C10H14F6N2O4V2 (P-1): calculated and measured properties

Volume: calculated: r²SCAN+rVV10 9.19 Å³/atom | measured: 9.55 Å³/atom (93 K, diffraction)